Computed values

Q: What does PBEsol give for GeSi₅C₆ (P3m1, trigonal) (at the lattice parameters of SnSi₅C₆)?
A: The m_e* is 0.44 m0.

Task: estimate the PBE result for R-niobium(V) oxide (-1% biaxial strain parallel to (001)) (remark: doubtful).
Answer: E_strain 3.379 meV/atom

Task: estimate the PBEsol result for ordered W₀.₇₅Mo₀.₂₅O₃ (Cm, monoclinic) (uniaxial [100] strain of +1.2%) (remark: doubtful).
Answer: m_e* 0.40 m0

Measurements on C (P63/mmc) at ambient pressure find a volume of 5.66 Å³/atom (diffraction).
Q: What does PBEsol give for hexagonal diamond (carbon) (under an applied pressure of 6 GPa)?
A: The cell volume per atom is 5.6 A^3/atom.

Task: estimate the PBEsol result for PtPdAu₂ (P2/m, monoclinic).
Answer: a-axis lattice constant 4.876 Å, b 2.817 Å, lattice parameter c 13.81 Å, mass density 18.27 g/cc, average nearest-neighbor distance 2.811 Å and conventional-cell β 90.05 °

Task: estimate the r2SCAN result for Li₂HgI₄ (I-4, tetragonal).
Answer: m_e* 0.50 m0

Q: What does rigid-ion Morse (force field) give for Sr2ZrSnO6 (Fm-3m) (remark: doubtful)?
A: The relative energy E_rel (reference: Pmm2 structure) is -3.79 meV/atom.

Task: estimate the PBE result for ordered Ge₀.₄Si₀.₆C (P3m1, trigonal) (-1.5% biaxial strain parallel to (0001)).
Answer: a-axis lattice constant 3.111 Å, lattice parameter c 12.98 Å, mass density 4.420 g/cc, average nearest-neighbor distance 1.907 Å, shortest Ge–neighbor distance in the first coordination shell 1.931 Å and largest Ge–ligand distance in the first coordination shell 2.005 Å

Q: What does MACE-MPA-0 (machine-learned potential) give for InGaP2 (P3m1) (at 6 GPa)?
A: The cell volume per atom is 22.1 A^3/atom.

Task: estimate the MACE-MPA-0 (machine-learned potential) result for magnesium tin nitride (MgSnN₂) (R3m, rhombohedral) (at the lattice parameters of MgGeN₂) (remark: without LO-TO splitting).
Answer: highest optical phonon frequency at Γ 709 cm^-1

Q: What does PBEsol give for calcium trisulfide (CaS₃) (Pmm2, orthorhombic) (under an applied pressure of 0.5 GPa)?
A: The ⟨v_F⟩ is 13.49 10⁵ m/s.

When SrMnO3 (P63/mmc) is measured, the volume is 11.64 Å³/atom (diffraction).
Task: estimate the PBEsol result for SrMnO3 (Pm-3m) (remark: not the ground state).
Answer: cell volume per atom 10.9 A^3/atom

Q: What does PBE give for CuScCr₂Se₆ (R3, rhombohedral)?
A: The DOS near E_F (about ±0.2 eV) is 0.436 states/eV per atom, the spin polarization near E_F is 46.18 % and the maximum spin magnetic moment on a single atom is 2.597 μB.

Q: What does PET-OMat-S (machine-learned potential) give for FeB-type TiSi (Pnma) (at 2 GPa)?
A: The cell volume per atom is 14.7 A^3/atom.

Task: estimate the SevenNet-0 (machine-learned potential) result for Li2VNbO6 (R3).
Answer: cell volume per atom 10.5 A^3/atom

Q: What does PBE give for HfTa₃C₂As₂ (P3m1, trigonal)?
A: The DOS near E_F (about ±0.2 eV) is 0.798 states/eV per atom.